P$_3$Se$_2$S (P$\bar{3}$m1, no. 164) / DFT-PBEsol / formation energy from the elements: 0.21 eV/atom
ordered MgS$_{0.5}$Te$_{0.5}$ (R3m, no. 160) / MACE-MPA-0 (machine-learned potential) / VRH shear modulus G: 15.64 GPa / Young's modulus E in the Hill approximation: 42.19 GPa / elastic modulus C$_{11}$: 71.86 GPa / elastic modulus C$_{12}$: 34.79 GPa / elastic modulus C$_{13}$: 32.37 GPa / elastic modulus C$_{33}$: 74.67 GPa
TaCrP8 (C2), +1% biaxial strain in the (001) plane / PET-OMat-S (machine-learned potential) / V/N: 16.3 Å³ per atom
Al$_4$BiAs$_2$Sb (R3m, no. 160) / DFT-PBE / density: 4.448 g/cc / average nearest-neighbor distance ⟨d$_{NN}$⟩: 2.554 angstrom / unit-cell edge length a: 4.262 angstrom / c: 41.90 angstrom / average Bi-site bond length (4 nearest neighbors): 2.707 angstrom
LiBiO3 (R-3c), on the lattice of LiNbO3 / HSE06@PBE / computed E$_g$: 2.28 eV; vs observed: unstrained LiBiO3 (Pccn): optical gap 1.8 eV (diffuse reflectance)
Ca2MoO6Ti (P4/mmm), with the lattice vectors of Ca2TiMnO6 / WC / DOS(E$_F$): 0.238 states/eV per atom
RbFePO$_4$ (P2$_1$, no. 4) / PBE+U / unit-cell edge length a: 9.128 angstrom / cell length b: 5.474 angstrom / c: 9.135 angstrom / β angle of the conventional unit cell: 91.10 deg
PdSeS (P2$_1$/c, no. 14) / DFT-PBEsol / unit-cell edge length a: 5.670 angstrom / cell length b: 7.683 angstrom / c: 5.575 angstrom / density: 5.947 g/cc / average nearest-neighbor distance ⟨d$_{NN}$⟩: 2.278 angstrom / β angle of the conventional unit cell: 90.63 deg
gray antimony (Sb) / DFT-PBEsol / V/N: 29.8 Å³ per atom; vs observed: volume 29.96 Å³/atom (4 K, diffraction)
BiInGa$_2$O$_6$ (P$\bar{3}$m1, no. 164) / DFT (LDA) / computed E$_g$: 0.83 eV
ordered Sn$_{0.5}$Ge$_{1.5}$SiN$_4$ (Pm, no. 6), ε$_{biax}$ = -1.6% in the (001) plane / DFT-PBEsol / computed smallest valence-to-conduction band gap at the same k-point: 2.196 eV
VNbO$_4$ (Cmmm, no. 65), ε$_{biax}$ = +2% in the (001) plane / DFT (r2SCAN) / V/N: 11.3 Å³ per atom